- MgZn₃O₄ in P3m1, trigonal, V_Zn⁰ defect (site 2 of 3), 32-atom cell: PBE (remark: doubtful: the moment doesn't fit the electron count, so bands are partly filled on this k-mesh) theoretical maximum bandgap in the neighbourhood of the Fermi energy 1.253 eV, theoretical energy of the lowest unoccupied state relative to the highest occupied state 0.000 eV [observed: Mg0.25Zn0.75O (alloy, wurtzite, P63mc): band gap = 3.8 eV (film, 300 K, optical absorption)]
- MgZnO₂ in P3m1, trigonal, V_O⁰ defect (site 5 of 6), 36-atom cell: HSE06@PBE theoretical maximum bandgap in the neighbourhood of the Fermi energy 1.831 eV, theoretical energy of the lowest unoccupied state relative to the highest occupied state 1.831 eV [observed: Mg0.5Zn0.5O (alloy): band gap = 4.5 eV (film)]
- FeScO₃ in R32, rhombohedral, V_O⁰ defect (next to 2 Fe and 2 Sc), 40-atom cell: PBEsol0 (remark: doubtful) theoretical maximum bandgap in the neighbourhood of the Fermi energy 2.143 eV
- Ga₃AlN₄ in P4̄3m, cubic: LDA theoretical maximum bandgap in the neighbourhood of the Fermi energy 2.370 eV, theoretical energy of the lowest unoccupied state relative to the highest occupied state 2.370 eV [observed: Al0.25Ga0.75N (alloy, amorphous): optical gap = 4.1 eV (film, from transmission cutoff near 300 nm, UV-visible transmission)]
- Mg₅ZnO₆ in P6̄m2, hexagonal, V_O⁰ defect (site 4 of 4), 36-atom cell: HSE06@PBE theoretical maximum bandgap in the neighbourhood of the Fermi energy 3.346 eV, theoretical energy of the lowest unoccupied state relative to the highest occupied state 3.346 eV
- alpha-beryllium diiodide in Ibam, orthorhombic, B_Be defect, 10% B: HSE06 theoretical maximum bandgap in the neighbourhood of the Fermi energy 2.586 eV, theoretical energy of the lowest unoccupied state relative to the highest occupied state 1.073 eV, max. atomic spin moment m_s 0.272 Bohr magnetons
- hexagonal lanthanum oxysulphide in P3̄m1, trigonal, V_S⁰ defect, 30-atom cell: PBE theoretical maximum bandgap in the neighbourhood of the Fermi energy 2.474 eV, theoretical energy of the lowest unoccupied state relative to the highest occupied state 0.323 eV
- CdZnS₂ in P3m1, trigonal, Znᵢ⁰ defect, 36-atom cell: HSE06@PBE theoretical maximum bandgap in the neighbourhood of the Fermi energy 1.574 eV, theoretical energy of the lowest unoccupied state relative to the highest occupied state 1.574 eV